Calculated properties

When skutterudite LaP12Ru4 (+1% strain along [001], no Poisson relaxation) is calculated with rev-vdW-DF2, the computed bandgap energy is 0.00 eV. In experiments on unstrained LaP12Ru4 (filled skutterudite, Im-3), the band gap is 0 eV (a metal, no gap).
We ran HSE06@PBE on ordered In0.75Ga0.25Se0.75S0.25 [P3m1, #156] ((0001) biaxial strain, ε = -0.8%) and found that its computed bandgap energy is 1.22 eV.
We ran DFT (PBE) on Sn2AsI [R-3m] (at 3 GPa) and found that its computed bandgap energy is 0.00 eV.
We ran GW (G0W0 from PBE) on In2TeSe [P3m1] and found that its computed bandgap energy is 0.52 eV.
When Na3NbO8 [I-42m, #121] ((001) biaxial strain, ε = +1%) is calculated with DFT (PBEsol), the computed bandgap energy is 2.63 eV.
We ran hybrid DFT (HSE06) on delafossite CuO2Rh (+1.6% strain applied along the [1-100] axis) and found that its computed bandgap energy is 2.20 eV. Experiment gives unstrained CuO2Rh (3-layer polytype, R-3m) a band gap of 1.9 eV (powder, absorption edge in diffuse reflectance).
When ordered Hf0.75Zr0.25O2 [Amm2, #38] ((001) biaxial strain, ε = +0.8%) is calculated with HSE06@PBE, the computed bandgap energy is 6.24 eV.
When Fe3Ni [Fm-3m] is calculated with DFT (LDA), the computed bandgap energy is 0.00 eV.
We ran hybrid DFT (HSE06) on ClFHRb [Ima2, #46] and found that its computed bandgap energy is 6.57 eV.
When ordered GaSe0.5S0.5 [P63mc, #186] ((0001) biaxial strain, ε = -0.5%) is calculated with PBEsol+D3(BJ), the computed bandgap energy is 1.06 eV.
When ordered In0.5Al0.5N [P3m1, #156] is calculated with GW (G0W0 from PBE), the computed bandgap energy is 1.90 eV. Measurements on In0.5Al0.5N (alloy, wurtzite, P63mc) find an optical gap of 2.56 eV (film, sputtered on sapphire, degenerate n-type 10^20-10^21 cm-3, Burstein-Moss shifted).
We ran r2SCAN+D3(BJ) on Ag2AuSn [P3m1, #156] ((0001) biaxial strain, ε = +1.5%) and found that its computed bandgap energy is 0.00 eV.
When Ge2BiSbS5 [R3m] (+1.5% uniaxial strain along [1-100]) is calculated with rev-vdW-DF2, the computed bandgap energy is 0.00 eV.
When Zn3S2Se [I-4m2] (-0.5% biaxial strain in the (001) plane) is calculated with DFT (r2SCAN), the computed bandgap energy is 2.33 eV.
When ordered Ge0.875Si0.125 [Amm2, #38] (shear strain of +6.75% between the [001] and [100] directions) is calculated with PW91, the computed bandgap energy is 0.00 eV.
When KCaCO3F [P-6m2] is calculated with HSE06@PBE, the computed bandgap energy is 6.18 eV.